Calculated properties

| formula | space group | case | lab value | method | remark | result |
|---|---|---|---|---|---|---|
| In1 Na1 S2 | No. 164 | - | - | DFT-HSE06 | - | calculated E$_g$ (direct) 3.099 eV |
| ordered K$_{1.5}$Na$_{0.5}$Te | No. 115 | - | - | DFT-PBEsol | - | Hill shear modulus 6.46 GPa; Young's modulus (Voigt–Reuss–Hill average) 17.00 GPa; single-crystal elastic constant C11 24.18 GPa; single-crystal elastic constant C12 11.83 GPa; single-crystal elastic constant C13 10.06 GPa |
| B2 ScAg | - | - | a = 3.412 Å (experimental lattice constant quoted from earlier work) | DFT-PBEsol | - | a 3.383 angstrom; density 6.553 g/cm^3; average nearest-neighbor distance 2.930 angstrom; average distance from Ag to its 8 nearest neighbors 2.930 angstrom |
| Cu2 Ge1 Mg1 Te4 | No. 121 | same cell size and shape as MgCu$_2$SiTe$_4$ | - | DFT-PBEsol | - | average nearest-neighbor distance 2.569 angstrom; Ge-site bond length averaged over the 4 nearest neighbours 2.616 angstrom |
| Co1 P2 Y1 | No. 119 | - | - | DFT-r2SCAN | - | volume 16.4 Å³/atom |
| Al1 Ca3 N3 | No. 123 | - | - | DFT-HSE06 | - | B$_0$ 80 GPa |
| Cd1 Pb1 S1 Se1 | No. 187 | - | - | DFT (LDA) | - | B$_0$ 71 GPa |
| ordered AlP$_{0.8}$Sb$_{0.2}$ | No. 160 | - | - | DFT-r2SCAN | without LO-TO splitting | highest-frequency Γ mode without LO–TO splitting 467 cm⁻¹ |
| Ni5 Zr1 | No. 65 | +1.6% uniaxial strain parallel to [010] | - | DFT-r2SCAN | - | maximum distance from Zr to its first-shell neighbors 2.645 angstrom; avg. transverse strain ε$_T$ -0.612 % |
| Ge2 Li4 N6 Sr3 | No. 12 | - | - | SevenNet-0 (machine-learned potential) | - | heat of formation -0.64 eV/atom |
| Fe1 Nb1 Ti1 | No. 74 | - | - | DFT-PBEsol | without LO-TO splitting | highest-frequency Γ mode without LO–TO splitting 355 cm⁻¹ |
| ordered Mg$_{0.75}$Cd$_{0.25}$O | No. 25 | - | - | optB86b-vdW | - | hole conductivity effective mass (directional harmonic mean) 1.006 m_0 |
| Ca1 O6 Pb2 W1 | No. 12 | - | - | HSEsol | - | average electron effective mass 0.76 m_0 |
| Ag3 Cu2 La1 | No. 191 | - | - | SevenNet-l3i5 (machine-learned potential) | - | Hill shear modulus 26.88 GPa; Young's modulus (Voigt–Reuss–Hill average) 72.63 GPa; single-crystal elastic constant C11 113.4 GPa; single-crystal elastic constant C12 62.77 GPa; single-crystal elastic constant C13 64.91 GPa; single-crystal elastic constant C33 119.6 GPa |
| Ca2 F6 Mg1 | No. 162 | - | - | DFT-r2SCAN | without LO-TO splitting | highest-frequency Γ mode without LO–TO splitting 438 cm⁻¹ |
| Al1 Ga2 P3 | No. 36 | - | - | DFT-r2SCAN | - | calculated E$_g$ 1.89 eV |
| TiBr2 | R3m | - | - | optB88-vdW | - | calculated E$_g$ 0.63 eV |
| As4 O3 Rh4 S1 | No. 8 | - | - | TASK | - | average electron effective mass 0.70 m_0 |
| D022-Mn$_3$Ga | No. 139 | ε = +2% along [001], all other strain components zero | unstrained Mn3Ga (D0_22, I4/mmm): saturation moment per atom = 0.1 μB | DFT-r2SCAN | - | magnetization M 0.51 μB/atom |
| Cs2KInBr4 | P2/m | - | - | rSCAN | - | calculated E$_g$ 3.27 eV |
| BaMgAg2Ga | Imm2 | - | - | DFT-PBEsol | - | min. optical phonon freq. at Γ (imag. as negative) 70.11 cm⁻¹; electron-phonon mass enhancement parameter λ 0.569; electron mean free path λ (300 K) 4.654 nm |
| rhombohedral potassium niobium oxide | No. 160 | - | KNbO3 (P4mm): volume = 12.98 Å³/atom (diffraction) | MS0 | - | volume 13.2 Å³/atom |
| HfV3Al2C2 | P3m1 | - | - | DFT-HSE06 | - | volume 12.8 Å³/atom |
| Mg3 Se5 Te1 Zn3 | No. 156 | - | - | DFT-r2SCAN | - | volume 25.5 Å³/atom |